Computed values

Compound; Symmetry; System; Theory; Result; experiment
K4ZnP2; C2221; -; r2SCAN meta-GGA; atomic volume 31.4 Å^3/atom; K4ZnP2 (R-3m): volume 34.53 Å³/atom (diffraction)
MgS; Fm-3m; on the lattice of MgSe; AM05; electron effective mass m* 0.34 m_e; -